First-principles data

crystal  space group  system  theory  remark  top zone-centre optical mode [cm⁻¹]  experiment
alpha-Ti  -  +2.25% uniaxial strain along [0001], other dimensions held  DFT-PBE  without LO-TO splitting  161  -
CdH₂O₂  -  two-dimensional structure, -2% biaxial strain in its plane  DFT-r2SCAN  without LO-TO splitting  3871  -
MoS₃SeW  P3m1  +0.5% biaxial strain in the (0001) plane  PBE+D3(BJ)  without LO-TO splitting  441  -
tetragonal Si₂W  I4/mmm  -  SevenNet-l3i5 (machine-learned potential)  without LO-TO splitting  487  Si2W (I4/mmm): highest zone-centre phonon = 450 cm⁻¹ (film, Raman scattering)
BSb₂Sc  Amm2  -  SevenNet-0 (machine-learned potential)  without LO-TO splitting  592  -
FeS  P4/nmm  -  DFT (LDA)  without LO-TO splitting  433  -
AsGaInP  R3m  -  GFN1-xTB (tight binding)  without LO-TO splitting  318  -
ordered Cd₀.₅Zn₀.₅O  R3m  -  DFT-PBEsol  without LO-TO splitting  559  -
Cd2SSe  P-4m2  +3% biaxial strain in the (001) plane  PET-OMat-S (machine-learned potential)  without LO-TO splitting  226  -
cuprite (Cu₂O)  -  -  rigid-ion Morse (force field)  without LO-TO splitting  706  highest zone-centre phonon = 79 meV (Γ4- (Γ15-) mode)
Al₅C₃N  P6₃/mmc  +2% uniaxial strain along [0001], other dimensions held  DFT-PBEsol  without LO-TO splitting  794  unstrained Al5C3N (P63mc): highest zone-centre phonon = 855 cm⁻¹ (powder, Raman backscattering)
hexagonal-diamond Ge  -  -  DFT-PBEsol  without LO-TO splitting  299  highest zone-centre phonon = 299 cm⁻¹ (4-layer polytype, powder, Raman)
KCuH3  I4/mcm  +3% biaxial strain in the (001) plane  PBE+D3(BJ)  without LO-TO splitting  1565  -
ZrO2  P42/nmc  -  DFT-PBEsol  without LO-TO splitting  642  highest zone-centre phonon = 648 cm⁻¹ (tetragonal, powder, Raman spectroscopy)
NaNO2  Imm2  -  DFT-PBEsol  without LO-TO splitting  1343  highest zone-centre phonon = 1320 cm⁻¹ (ferroelectric, 298 K, A1 internal mode nu1, only TO modes listed)
ordered ZnSe₀.₅Te₀.₅  R3m  +1.5% biaxial strain in the (0001) plane  DFT (LDA)  without LO-TO splitting  228  -